compound	symmetry	system	experiment	theory	remark	volume [Å³/atom]
Ga2SiS	I-42d	+1% uniaxial strain along [100]	-	DFT (LDA)	-	21
NbMo$_7$	I4/mmm	-	-	PET-OMat-S (machine-learned potential)	-	16
Ga$_4$AsPSb$_2$	I$\bar{4}$	-	-	DFT-PBEsol	-	25
La$_2$GaGe	Fm$\bar{3}$m	-	-	HISS+SOC	-	27
Ca8SeSTe6	Pmm2	-	-	DFT-r2SCAN	-	37
SrLaAg$_2$P$_2$	P$\bar{3}$m1	-	-	DFT-PBEsol	-	22
Sr$_2$Ag$_2$MgO$_2$Se$_2$	I4/mmm	-	-	DFT-PBEsol	-	18
Ga4Sb3As	R3m	-	-	PET-OMAD-S (machine-learned potential)	-	27
Ga$_3$Al$_2$AsSb$_4$	R3m	-	-	DFT-PBEsol	-	28
Ba$_4$MgCd	P4/mmm	-	-	DFT-HSE06	-	49
HfZrO$_4$	Pmn2$_1$	uniaxial [100] strain of -1.5%	-	PET-OMAD-S (machine-learned potential)	-	10
Co$_2$AlSi	P4/mmm	-	-	DFT-r2SCAN	-	11
SnGe$_7$C$_4$	P3m1	-	-	DFT-r2SCAN	-	16
MgVPb	P4/nmm	under an applied pressure of 4 GPa	-	SCAN	-	19
Sn4Cd2SeTe5	P3m1	-	-	DFT-PBEsol	-	29
CsO$_3$I	R3m	-	volume 20.37 Å³/atom (296 K, diffraction)	DFT-r2SCAN	-	20
Pt4S5Se3	Pm	-	-	HSE06+D3(BJ)	doubtful: it relaxed to a cell whose proportions differ from the given one's by over 8%	18
CsLiMgS$_2$	C2/m	-	-	DFT-r2SCAN	-	25
YBiO$_2$S	P3m1	-	-	DFT-r2SCAN	-	17
xenotime-type LuPO$_4$	-	-	volume 11.40 Å³/atom (diffraction)	BEEF-vdW	-	12
Mg$_2$As$_2$S$_4$BrCl	Cm	-	-	vdW-DF-cx	-	21
Zr$_3$Ti$_3$Ge$_2$As	P$\bar{6}$2m	(0001) in-plane biaxial strain of +1%	-	HISS	-	18
B$_5$PAs$_2$Sb$_2$	Imm2	-	-	HSE12s	-	15
MgZn4O5	I-4m2	-	-	DFT-HSE06	-	12
HgMoO$_4$	C2/c	(100) in-plane biaxial strain of +1.2%	unstrained HgMoO4 (C2/c): volume 13.58 Å³/atom (diffraction)	DFT-PBEsol	-	14
Ga$_4$AlP$_2$Bi$_2$Sb	Cm	-	-	DFT-HSE06	-	26
CuCrO$_2$	Cmcm	under an applied pressure of 1.5 GPa	CuCrO2 (R-3m) at ambient pressure: volume 10.91 Å³/atom (diffraction)	DFT-r2SCAN	-	11
Ba$_2$CaNbSe$_6$	C2/m	-	-	DFT-r2SCAN	-	29
LiAg$_3$	Pm$\bar{3}$m	-	-	rev-vdW-DF2	-	17
MnRh$_2$Al$_3$	P4/mmm	(001) in-plane biaxial strain of +1.5%	-	DFT-r2SCAN	-	14
1T-PdSe$_2$	-	under an applied pressure of 20 GPa	PdSe2 (Pbca) at ambient pressure: volume 21.20 Å³/atom (diffraction)	r2SCAN-L	-	17
NbS	P-6m2	-	volume 15.55 Å³/atom (diffraction)	DFT (LDA)	-	15